DFT-r2SCAN predicts that Cs2Pb2I5Br (I4/mmm) has a volume of 49.3 Å³ per atom.
MACE-MPA-0 (machine-learned potential) predicts that the (11-20) surface of Al2AsP (P3m1) (5.9 Å film) has a surface energy of 0.66 J/m².
PBEsol+D3(BJ) predicts that substitutional sulfur on the nitrogen site (S(N)) in NaLiAsPN4 (I-4) (1 out of 16) (remark: doubtful) has a net spin moment of the cell of 0.500 μB and a largest spin moment on one atom of 0.142 μB.
DFT-PBE gives SnGeO4 (Cmmm) a computed smallest direct gap of 0.851 eV.
CHGNet 0.3.0 (machine-learned potential) predicts that CaMn2Ge2 (I4/mmm) has a volume of 17.5 Å³ per atom. Measurements on it find a volume of 18.92 Å³/atom (diffraction).
MACE-MPA-0 (machine-learned potential) predicts that a neutral aluminum-site vacancy (V(Al)) (site 1 of 2) in ScGaAl2O6 (R3) (40-atom supercell, referenced to the pure elements) has a defect formation energy of 10.75 eV.
DFT-PBE predicts that a (100)-oriented orthorhombic Ag3Sn surface (7.3 Å slab) has a mean distance to the nearest neighbour of 2.979 Å, a distance between the film's outermost nuclei of 5.131 Å and a shortest distance between two atoms of 2.913 Å.
PET-MAD-S 1.6 (machine-learned potential) gives In3Al2P5 (R3m) a lowest optical phonon at the zone centre (negative if imaginary) of 43.00 cm⁻¹.